{"compound": "Au2Ti", "space_group": "I4/mmm, no. 139", "system": "no spin", "method": "r2SCAN", "volume [Å³/atom]": 17, "lab value": "Au2Ti (I4/mmm): volume 16.74 Å³/atom (diffraction)"}